First-principles data

formula, space group, case, theory, remark, result, measured
orthorhombic GeS, Pnma, "sheet, 2 layers", rVV10, -, valence band maximum below the vacuum level 5.13 eV, "GeS (orthorhombic (GeS-type, Pnma)): ionisation energy = 5.7 eV (photoemission)"
TiO2, #227, "Ga_Ti, 1 in 8", DFT (PBEsol), -, substitutional energy 6.15 eV, -
GaAlP2, #160, "neutral V_Ga, 28-atom cell", DFT (PBEsol), "doubtful: the moment doesn't fit the electron count, so bands are partly filled on this k-mesh", net spin magnetisation per cell 1.15 Bohr magnetons; maximum spin magnetic moment on a single atom 0.169 Bohr magnetons, -
orthorhombic-I HfO2, Pbca, "(001) surface, 15.1 Å film", DFT (PBE), -, valence band maximum below the vacuum level 7.17 eV, -
(10-10) hexagonal CsCdBr3 surface, -, 6.6 Å film, DFT-LDA, -, EA 2.89 eV, -
Ag3In2Sn, #123, "Hg_In, 1 in 8", r2SCAN meta-GGA, -, a-axis length 3.105 Å; cell parameter along the c axis 12.96 Å; average distance from the impurity site to the 12 nearest atoms 3.074 Å; per-atom volume change ΔV/V0 -0.206 %, -
Cd3S2Se, #156, "Mn_Cd (site 5 of 6), 1 in 18", DFT (PBE), doubtful, net spin magnetisation per cell 5 Bohr magnetons, -
VWSi4, #65, -, DFT (PBEsol), -, bulk modulus B0 205 GPa, -
(100) VTiO4 surface, #65, 9.8 Å film, DFT (PBE), -, mean NN distance 1.869 Å; z_max − z_min of the slab's atomic positions 8.984 Å; minimum interatomic distance 1.783 Å, -
InAl2GaO6, #146, -, SevenNet-l3i5 (machine-learned potential), -, E_form -2.30 eV atom⁻¹, -
(111) fcc Co surface, -, 10.2 Å film, revPBE, doubtful: it includes the strain energy of another functional's geometry, γ_surf 1.95 J m⁻², "Co (Fm-3m): mean surface energy = 2.282 J/m² (high temperature, near melting point)"
TiTaSi4, #38, -, rev-vdW-DF2, -, N(E) within ~0.4 eV of EF 0.402 states/eV per atom, -
delafossite AgInO2, R-3m, -, DFT (PBEsol), -, a-axis length 3.283 Å; cell parameter along the c axis 18.82 Å; density 7.225 g/cc; mean NN distance 2.091 Å; minimum interatomic distance 2.061 Å, "a = 3.276, c = 18.875 Å (3-layer polytype, powder X-ray diffraction)"
Al7SnSe6S2, P3m1, close pair, r2SCAN+D3(BJ), doubtful: the reference from which the result counts may be unsound, pair binding energy (negative = bound) 0.050 eV, -
(100) LaNiZnSi surface, #65, 10.4 Å film, DFT (PBE), -, N(E) within ~0.2 eV of EF 0.640 states/eV per atom, -
Ga2TeSe, R3m, "sheet, 1 layer", PBEsol+D3, doubtful, valence band maximum below the vacuum level 5.49 eV, -
(001) Ag2Cd surface, #71, 18.0 Å film, DFT (PBEsol), -, work function φ 4.17 eV, -
rock-salt PbTe, Fm-3m, "(001) surface, 16.1 Å film", TPSS, -, valence band maximum below the vacuum level 4.51 eV, PbTe (Fm-3m): ionisation energy = 5 eV (photoemission threshold)
kyanite (Al2SiO5), #2, "neutral V_Al (site 3 of 4), 32-atom cell", HSE06 hybrid DFT, -, computed widest DOS gap near the Fermi level EF 5.101 eV; computed HOMO-LUMO energy gap ΔEHL 0.000 eV; net spin magnetisation per cell 3 Bohr magnetons; maximum spin magnetic moment on a single atom 0.470 Bohr magnetons, "undoped Al2SiO5 (kyanite, P-1): band gap = 9.4 eV (300 K, normal-incidence specular reflectance)"
graphite (C), #194, "2D sheet, 2 layers", DFT-LDA, -, work function φ 4.51 eV, "C (monolayer graphene, P63/mmc): work function = 4.62 eV (monolayer, photoemission low kinetic energy cutoff)"
(010) Al3InP2Sb2 surface, #8, 10.6 Å film, HSEsol, -, valence band maximum below the vacuum level 5.63 eV, -
TiWSi4, Amm2, "(010) surface, 5.0 Å film", RPBE, -, N(E) within ~0.2 eV of EF 0.548 states/eV per atom, -
MoPt2Si3, #26, "Al_Si (next to 2 Mo, 4 Pt and 2 Si), 1 in 12", DFT (PBEsol), -, a-axis length 3.491 Å; cell parameter along the b axis 9.165 Å; cell parameter along the c axis 5.476 Å; average distance from the impurity site to the 8 nearest atoms 2.608 Å; per-atom volume change ΔV/V0 0.435 %, -
(110) rock-salt BaS surface, #225, 11.4 Å film, HSE06 hybrid DFT, -, EA 1.76 eV, "BaS (cubic, Fm-3m): electron affinity = 0.84 eV (800 K)"
(100) In4S5Se surface, #5, 14.6 Å film, vdW-DF-cx, doubtful: it includes the strain energy of another functional's geometry, γ_surf 0.59 J m⁻², -
(001) Fe surface, #225, 8.5 Å film, DFT-LDA, doubtful, work function φ 4.71 eV, "Fe (Im-3m): work function = 4.4 eV ((001) face, approximate value)"
CuSe, #194, -, SevenNet-0 (machine-learned potential), -, average volume per atom 16.9 Å³ per atom, -
SnSi3, P3m1, "(11-20) surface, 6.0 Å film, hydrogen-capped", HSE06 hybrid DFT, -, computed energy gap 2.77 eV, -
(110) CuAu-type LiBi surface, -, 4.7 Å film, r2SCAN meta-GGA, -, computed energy gap 0.00 eV, "bulk LiBi (P4/mmm): band gap = 0 eV (a metal, no gap)"
(010) TiMo2 surface, #11, 8.8 Å film, DFT (PBEsol), -, mean NN distance 2.600 Å; z_max − z_min of the slab's atomic positions 6.588 Å; minimum interatomic distance 2.564 Å, -
(100) Ta5VC6 surface, #12, 13.2 Å film, DFT (PBE), -, work function φ 3.66 eV, -
AlVSe4, #10, "2D sheet, 1 layer", DFT-LDA, -, maximum spin magnetic moment on a single atom 0.003 Bohr magnetons, -